First-principles data

ordered Hf₀.₂₅Zr₀.₂₅Ti₀.₅S₂ in Pm / PBE / computed energy gap 0.49 eV
InGaO₃ in R3c, +0.8% biaxial strain in the (0001) plane / PBE0 / computed energy gap 3.99 eV [measured: unstrained InGaO3 (β-Ga2O3 type, C2/m): band gap 3.3 eV (approximate)]
6H-SiC, started as P63mc (form 1) / r²SCAN / computed energy gap 2.39 eV [measured: band gap 2.86 eV (6H, 300 K)]
Cs2LiYCl6 in Fm-3m, at 4 GPa / PBE0 / computed energy gap 7.02 eV [measured: Cs2LiYCl6 (Fm-3m) at ambient pressure: band gap 7.5 eV (estimate from optical spectroscopy)]
MoVS₄, sheet, +2% uniaxial strain in its plane, at right angles to a shortest lattice vector, other dimensions held / PBEsol / computed energy gap 0.00 eV
SnSi6C7 in R3m / r²SCAN / computed energy gap 1.09 eV
ordered Na₀.₄Li₀.₆F in I4/mmm, +1.5% biaxial strain in the (001) plane / LDA (VWN) / computed energy gap 6.54 eV
Mg₃BiPAs₂ in P6̄m2, at 1 GPa / HSE06 / computed energy gap 0.00 eV
ZrI₄ in P2/c, -1.2% uniaxial strain along [100] / HSE06 / computed energy gap 2.57 eV
cubic ZrO2 in Fm-3m / LDA / computed energy gap 3.32 eV [measured: band gap 5.8 eV (cubic fluorite, indirect)]
cubic BaTiO3 in Pm-3m, +1.2% biaxial strain in the (001) plane / GW (G₀W₀@LDA) / computed energy gap 2.98 eV [measured: unstrained BaTiO3 (Pm-3m): band gap 3.41 eV (thermal gap from high-temperature equilibrium conductivity (above 600 C), conductivity minimum vs PO2)]
ZrTiN₂O in Cc, -3% biaxial strain in the (001) plane / HSE06+D3(BJ)-ATM / computed energy gap 2.79 eV
Ta₃Ge₄Si₂ in C2, +0.75% shear strain between [010] and [001] / r²SCAN / computed energy gap 0.00 eV
BaSn₃O₄, sheet / HSE06@PBE / computed energy gap 2.57 eV
HfTi3Si4 in Pmn21, -1% biaxial strain in the (001) plane / PW91 / computed energy gap 0.00 eV
KLaSn2O6 in P4/mmm / HSE06 / computed energy gap 3.15 eV